Calculated properties

YbSbO4 in I41md by the Hubbard-I limit (on PBEsol, with multiplets scaled to measurement) → f-ion valence in the Hubbard-I approximation 3, Hubbard-I charge-transfer energy Δ_CT (filled bands → f shell) 4.3 eV
cubic TmN (thulium nitride) in #225 by the Hubbard-I limit (on PBEsol, with multiplets scaled to measurement) → f-ion valence in the Hubbard-I approximation 3, Hubbard-I charge-transfer energy Δ_CT (filled bands → f shell) 4.4 eV